DFT results

[GGA-PBEsol] MgH2 in Fm-3m: cell volume per atom = 8.8 Å^3/atom [experiment: MgH2 (P42/mnm): volume = 10.27 Å³/atom (diffraction)]